We ran GFN1-xTB (tight binding) on ordered Ga$_{0.25}$Al$_{0.75}$As (No. 160) and found that its atomic volume is 22.3 Å³/atom.

We ran MACE-MPA-0 (machine-learned potential) on olivine-type Mg$_2$SnS$_4$ (under uniaxial strain of +2.4% in the [010] direction) and found that its atomic volume is 22.5 Å³/atom.

When InSe (P63mc) is calculated with DFT-PBE, the atomic volume is 33.4 Å³/atom.

When the zirconium copper mercury germanide Zr$_4$Cu$_4$HgGe (No. 65) is calculated with SevenNet-0 (machine-learned potential), the atomic volume is 17.3 Å³/atom.

When ordered NbAs$_{0.75}$P$_{0.25}$ (No. 1) (P1 atomic arrangement with 44% mixed pairs) is calculated with SevenNet-0 (machine-learned potential), the atomic volume is 17.6 Å³/atom.

When the hafnium tin oxide HfSnO$_4$ (No. 115) is calculated with PET-OMAD-S (machine-learned potential), the atomic volume is 11.2 Å³/atom.

We ran DFT-PBE on the calcium copper oxide Ca$_2$CuO$_3$ (No. 71) and found that its atomic volume is 13.0 Å³/atom. Experimentally, it has a volume of 12.56 Å³/atom (diffraction).

We ran PET-OMat-S (machine-learned potential) on CoCuSn$_2$ intermetallic (No. 164) and found that its atomic volume is 18.1 Å³/atom.

We ran rigid-ion Morse (force field) on ordered Mg$_{0.4}$Zn$_{0.6}$O (No. 166) and found that its atomic volume is 9.2 Å³/atom.

When ordered Mg$_{0.75}$Cd$_{0.125}$Zn$_{0.125}$Se (No. 65) is calculated with CHGNet 0.3.0 (machine-learned potential), the atomic volume is 21.0 Å³/atom.

We ran SevenNet-l3i5 (machine-learned potential) on PdNi intermetallic (No. 187) (+2.25% (10-10) biaxial strain) and found that its atomic volume is 13.7 Å³/atom.

We ran DFT-PBE on Ni (I4/mmm) and found that its atomic volume is 10.8 Å³/atom. As measured, Ni (Fm-3m) has a volume of 10.94 Å³/atom (293 K, diffraction).

When Ba2ZrTiO6 (Pmm2) (at 6 GPa) is calculated with DFT-PBE, the atomic volume is 13.7 Å³/atom.

We ran EAM (force field) on Pt2NiAg2Cu7 (Pmmm) (-1.2% biaxial strain in the (001) plane) and found that its atomic volume is 12.8 Å³/atom.

When ordered KTa$_{0.5}$Nb$_{0.5}$O$_3$ (No. 25) is calculated with DFT-PBE, the atomic volume is 13.3 Å³/atom.

We ran DFT-PBE on W$_5$Mo intermetallic (No. 65) (under uniaxial strain of -2% in the [100] direction) and found that its atomic volume is 15.9 Å³/atom.